First-principles data

revPBE predicts that TiHfSi₄ (space group Amm2) has a volume per atom of 15.7 A^3/atom.
WC predicts that CaLiSb (space group P4/nmm) has a volume per atom of 24.5 A^3/atom.
BLYP predicts that TaNb3Se8 (space group C2/m) (at 5 GPa) has a volume per atom of 22.4 A^3/atom.
SCAN gives SrHfO₃ (strontium hafnium oxide) (space group R3m) a volume per atom of 13.9 A^3/atom.
LDA predicts that Sn₂CaSrO₆ (space group Pmma) (ordered Pmma structure with 33% unlike-atom pairs) has a volume per atom of 12.6 A^3/atom.
PBE predicts that RuNiGe2 (space group P21) (+1.5% biaxial strain in the (010) plane) has a volume per atom of 14.0 A^3/atom.
GFN1-xTB (tight binding) gives AlGa3O6 (space group R3) a volume per atom of 10.3 A^3/atom.
PET-OMat-S (machine-learned potential) gives fluorite-type CuAl₂ (space group Fm3̄m) a volume per atom of 16.0 A^3/atom. Experiment gives CuAl2 (I4/mcm) a volume of 14.96 Å³/atom (diffraction).
r2SCAN+rVV10 predicts that InScN₂ (space group P4/mmm) has a volume per atom of 12.0 A^3/atom.
PET-MAD-S 1.6+D3(BJ) (machine-learned potential) predicts that GaIn₂P₂As (space group Imm2) (biaxial ε∥ = +0.75%, (001) plane) has a volume per atom of 24.5 A^3/atom.
PBE+D3(BJ) predicts that Ga₂TeSe (space group P6₃mc) (biaxial ε∥ = +3%, (0001) plane) has a volume per atom of 28.4 A^3/atom.
LDA gives BiSbS₃ (space group C2) (remark: doubtful: it relaxed to a cell whose proportions differ from the given one's by over 8%) a volume per atom of 23.4 A^3/atom.